Calculated properties

Compound, Symmetry, Method, Volume [Å³/atom], observed
SrFeAlO4, C2/m, r2SCAN+U+rVV10, 11, -
Mg2Al4Si5O18, Cccm, DFT-r2SCAN, 13, volume = 13.37 Å³/atom (diffraction)
orthorhombic HfNi2Si4, Cmcm, DFT-r2SCAN, 14, -
monoclinic RbReF5, C2/m, DFT-r2SCAN, 16, -
tetragonal URuAs2, P4/nmm, DFT-r2SCAN, 19, -
ZnMoCl4, Cm, r2SCAN+U+rVV10, 25, -
hexagonal TmPt2B, P6_222, DFT-PBE, 16, -
double perovskite strontium yttrium ruthenate, -, r2SCAN+rVV10, 14, -
orthorhombic boron oxyfluoride, Pca2_1, DFT-r2SCAN, 10, -
orthorhombic Rb2Pd3S4, Fmmm, DFT-PBE, 26, -
TiReSi, P-62m, DFT-PBE, 14, -
TiRe2Al, Fm-3m, DFT-r2SCAN, 15, -
orthorhombic lead chloride iodide, Amm2, r2SCAN+rVV10, 30, -
hexagonal LiBeB3N4, P-6m2, r2SCANh, 10, -
Cs2Cd(CO3)2, R-3m, DFT-HSE06, 17, -
dolomite-type MnSn(BO3)2, -, DFT-r2SCAN, 10, volume = 10.15 Å³/atom (diffraction)
cubic TiCoBe2, F-43m, DFT-r2SCAN, 11, -
monoclinic Na5InS4, P2_1/m, DFT-r2SCAN, 23, -
tetragonal barium chloroiodide, P4/nmm, r2SCAN+rVV10, 35, -
triclinic Ba3Pt3F16, P-1, DFT-r2SCAN, 15, -
hexagonal V2CN, P6_3/mmc, DFT-r2SCAN, 9, -
tetragonal Tl2MnCl5, P4/mmm, r2SCAN+U, 29, -
hexagonal HgVCl3, P6_3/mmc, r2SCAN+U, 27, -
orthorhombic NaLi2AgTa4O12, Immm, DFT-r2SCAN, 11, -
trigonal Sc2O2Se, P-3m1, DFT-r2SCAN, 14, -
triclinic NbNS4, P-1, r2SCAN+rVV10, 22, -
rhombohedral U4CPS2, R-3m, DFT-r2SCAN, 21, -
rhombohedral Ti5B2C4, R-3m, DFT-PBE, 10, -
EuBr2, Fm-3m, r2SCAN+rVV10, 32, -
USbAs, I4/mmm, r2SCAN+rVV10, 25, USbAs (P4/nmm): volume = 24.32 Å³/atom (diffraction)
BaSrCe2O6, Pmn21, DFT-r2SCAN, 17, -
Cs2AgCuCl6, Fm-3m, r2SCAN+rVV10, 25, -